Simulation summary

## trigonal Ce2N2Se (No. 164)
HSE06 results
lattice parameter a: 3.900 angstrom
unit-cell edge length c: 6.915 angstrom
mass density: 7.058 g/cc
average nearest-neighbour interatomic distance: 2.405 angstrom
shortest interatomic distance d_min: 2.242 angstrom
expt.: c = 7.048 Å (single crystal, single-crystal X-ray diffraction)